First-principles data

orthorhombic HgIF [Cmc21] was studied in r2SCAN+D4, where its formation energy equals -0.90 eV/atom.
hexagonal Rb2MgCdSb2 [P-6m2] was studied in r2SCAN+rVV10, where its volume equals 36.6 Å³/atom.
Within PBEsol, tetragonal Li3Ge2 [P4/mbm] is found to have a density of 3.37 g/cm³ and a states at Fermi level of 0.25 per eV per atom.
trigonal TlGeSbO6 [P312] was studied in r2SCAN, where its density equals 7.66 g/cm³, its energy above competing phases equals 1 meV/atom and its cohesive energy equals 4.27 eV/atom.
Within r2SCAN+rVV10, hexagonal YRh3Si2 [P6/mmm] is found to have a volume of 15.7 Å³/atom.
Ti2PbC [P63/mmc] was studied in a learned potential, quasi-harmonic to first order, on a structure that the potential relaxed and DFT didn't, where its thermal expansion along c at 300 K by a learned potential equals 9.4 10⁻⁶/K.
Within r2SCAN, CuS [F-43m] is found to have a magnetic moment of 0.00 μB/atom.
Within r2SCAN, rhombohedral TlMgTa2O6 [R3] (wavelength: 633, thickness: 200) is found to have a yellowness b* of -14, a chroma C* of 14, a share of sunlight that a flat surface absorbs of 78 %, a transmittance of daylight through a film 200 nm thick of 40 %, a width of the hyperbolic range of photon energy of 0.00 eV and a contrast of the reflectance between polarisations at 633 nm of 3 points.
Within PBEsol, tetragonal Ca2NiRhH5 [P4/mmm] is found to have a density of 4.60 g/cm³ and a states at Fermi level of 0.21 per eV per atom.
trigonal Pt3Pb2Te2 [P-3m1] was studied in r2SCAN+rVV10, from the optical spectrum, where its plasma energy of the free electrons equals 5.05 eV.
RbTi2NbBi4 [C2/m] was studied in r2SCAN, where its ratio of the middle to the lowest plasma frequency equals 7.1.
Within LDA, orthorhombic MgS2 [Pnnm] is found to have a depth of absorption at 30.4 nm by TDDFT of 385.9 nm, a depth of absorption at 58.4 nm by TDDFT of 22.3 nm, a reflectance at 30.4 nm by TDDFT of 0.18 %, a reflectance at 58.4 nm by TDDFT of 8.5 % and a depth of absorption at 30.4 nm over that at 58.4 nm of 17.3.
Measurements on Li2GeO3 (phase not stated) find an optical gap of 6.0 eV (approximate value, photoluminescence). Within evGW0, hexagonal Li2GeO3 [P61] is found to have a computed band gap of 7.00 eV.
cubic AgTe2 [Pa-3] was studied in anisotropic Eliashberg theory in PBEsol, where its superconducting temperature by anisotropic Eliashberg theory equals 4.2 K.
Within r2SCAN+rVV10 with independent particles and HSE06's gap, tetragonal KInTe2 [I4/mcm] is found to have an electronic permittivity by independent particles of 6.98, a spread of the onset of absorption between polarisations of 0.17 eV, a limiting solar efficiency of a film 500 nm thick of 8.1 % and an absorption coefficient at 589 nm of 0.00 per μm.
tetragonal SrCuZnH [P4/nmm] was studied in r2SCAN, where its magnetic moment equals 0.00 μB/atom.
Within r2SCAN+rVV10, hexagonal CsK4LiSb2 [P63/mmc] (gap: G0W0, wavelength: 589, thickness: 50) is found to have a computed Kane energy of the transition across the least direct gap of 0.00 eV.
Experimentally, PbI2 (R-3m) has a volume of 41.84 Å³/atom (diffraction). Within HSE06+D3, hexagonal PbI2 [P63/mmc] is found to have a volume of 39.8 Å³/atom.
Within r2SCAN, cubic SrBi [Pm-3m] (wavelength: 633, thickness: 10) is found to have a least plasma energy over polarisations of 6.15 eV, an energy of the lowest plasmon of 10.55 eV, a width of the clear window above the lowest plasmon of 0.06 eV, a reflectance at 633 nm of 62 %, a plasmonic quality −ε1/ε2 at 633 nm of 1.37 and a lightness L* of 71.
Within r2SCAN, hexagonal BaPd3As4 [P6/mmm] is found to have a density of 6.24 g/cm³, a cohesive energy of 3.70 eV/atom and a states at Fermi level of 0.239 per eV per atom.
BaPbZr2O6 [R3] was studied in r2SCAN, where its volume equals 14.8 Å³/atom.
Within HSE06, tetragonal Li2TlAlS4 [I-4] is found to have a formation energy of -1.07 eV/atom.
trigonal Ag3Sb2Br9 [P3] was studied in r2SCAN, where its magnetic moment equals 0.00 μB/atom.
Experiment gives NaInS2 (R-3m) a volume of 20.76 Å³/atom (diffraction). Within r2SCAN, orthorhombic NaInS2 [Pna21] is found to have a volume of 27.0 Å³/atom.